Calculated properties

cubic distrontium silicide (space group Fm3̄m) by DFT-LDA → calculated band gap 0.29 eV
Mo₃O (space group P3̄1c) by revTPSS → calculated band gap 0.00 eV
B₄MnTa (space group P6₃mc), FM by DFT (PBE) → calculated band gap 0.00 eV
GeNi₂Pt₂Si₃ (space group Pm), (010) biaxial strain, ε = -0.8% by DFT (PBEsol) → calculated band gap 0.00 eV
Si2CO6 (space group C2), at 8 GPa by GW (G₀W₀@PBE) → calculated band gap 9.80 eV
Al₃As₄Ga (space group R3m) by DFT-LDA → calculated band gap 1.24 eV; vs measured: Ga0.25Al0.75As (alloy, F-43m): band gap 2.0 eV (300 K, indirect, Schottky barrier photoresponse)
HfO₄Sn (space group Cmmm), (001) biaxial strain, ε = +1% by GW (G₀W₀@PBE) → calculated band gap 3.82 eV
BaPb₃ (space group R3̄m), +2.25% [0001]/[112̄0] shear strain by optB88-vdW → calculated band gap 0.00 eV; vs measured: unstrained BaPb3 (R-3m): band gap 0 eV (a metal, no gap)
CuPt-ordered AsIn₂P (space group R3m) by HSE06 hybrid DFT → calculated band gap 0.87 eV
GaInO₃ (space group R32), (0001) biaxial strain, ε = -1.2% by GLLB-SC → calculated band gap 3.31 eV; vs measured: unstrained GaInO3 (β-Ga2O3 type, C2/m): band gap 3.3 eV (approximate)
CsHClF (space group Ima2), -1% biaxial strain in the (010) plane by DFT-LDA → calculated band gap 4.92 eV
rutile magnesium fluoride, keeping the CoF₂ lattice by PBE+U → calculated band gap 6.39 eV; vs measured: unstrained MgF2 (P42/mnm): band gap 12.4 eV (reflectance)
MnNd₂O₄ (space group Fmmm), keeping the Nd₂CoO₄ lattice by HSE06 hybrid DFT → calculated band gap 0.00 eV
BrCl₄Na₅ (space group R3̄m), (0001) biaxial strain, ε = +2.4% by HSE06 hybrid DFT → calculated band gap 5.61 eV
Ge₃Pt₂Si (space group Cm), keeping the Sn₂SiGe₃ lattice by revPBE → calculated band gap 0.00 eV
yttrium niobate (YNbO₄) (space group P2₁), (100) biaxial strain, ε = -0.8% by DFT (PBE) → calculated band gap 2.59 eV; vs measured: unstrained YNbO4 (C2/c): optical gap 4.4 eV (luminescence excitation spectrum)
cotunnite (lead chloride), (010) biaxial strain, ε = +1.2% by HSE06@PBE → calculated band gap 4.77 eV; vs measured: unstrained PbCl2 (orthorhombic, Pnma): band gap 4.86 eV (5 K, from n=1 and n=2 excitons, assumed hydrogenic, exciton series)
Mg2TlInH6 (space group P4/mmm), +3.6% biaxial strain in the (100) plane by r2SCAN+rVV10 → calculated band gap 0.26 eV
Na5H7Se4O18 (space group P-1), +1.2% biaxial strain in the (010) plane by HSE06@PBE → calculated band gap 5.64 eV
SrPbSnTiO6 (space group I-4) by DFT-LDA → calculated band gap 2.85 eV
Li₃NaNb₂O₁₂Ta₂ (space group Cm), (001) biaxial strain, ε = -1.5% by DFT (PBE) → calculated band gap 3.51 eV
CaPd (space group Pm3̄m), keeping the CaHg lattice by DFT-LDA → calculated band gap 0.00 eV
MoO₈TaV (space group Cm) by r2SCAN meta-GGA → calculated band gap 1.33 eV
HfO₈SiTiZr (space group P2), (100) biaxial strain, ε = -2% by r2SCAN meta-GGA → calculated band gap 3.10 eV
SSeTeZn₃ (space group Cm), -2.4% uniaxial strain parallel to [010] by HSE06@PBE → calculated band gap 1.71 eV
Si₈V₃W (space group Immm) by DFT-LDA → calculated band gap 0.00 eV
γ-tin nitride by HSE06@PBE → calculated band gap 1.55 eV; vs measured: band gap 1.6 eV (γ, spinel, direct, approximate)
silver bismuth sulfide (AgBiS₂) (space group R3̄m), +3.6% uniaxial strain parallel to [112̄0] by DFT (PBEsol) (remark: doubtful: the gap is so narrow that the bands may be crossed or inverted) → calculated band gap 0.11 eV; vs measured: unstrained AgBiS2 (alloy, Fm-3m): band gap 0.79 eV (photothermal deflection spectroscopy)
GaAl4BN6 (space group Cm), at 3 GPa by HSE06@PBE → calculated band gap 4.86 eV
Mn₂O₅Sr₂ (space group Pbam), FM by DFT (PBEsol) → calculated band gap 0.00 eV
AlGa₂In₂P₅ (space group R3m) by r2SCAN meta-GGA → calculated band gap 1.18 eV
Al₃InP₄ (space group P4̄3m), (001) biaxial strain, ε = +1% by GW (G₀W₀@PBEsol) → calculated band gap 2.15 eV